| compound | symmetry | theory | ΔE_f [eV atom⁻¹] | lab value |
|---|---|---|---|---|
| Pb₁₅ZnS₃₂ | No. 5 | HSE | -0.31 | - |
| PtGa | No. 194 | r²SCAN | -0.71 | PtGa (P213): formation enthalpy -114.6 kJ/mol (298 K, direct synthesis calorimetry) |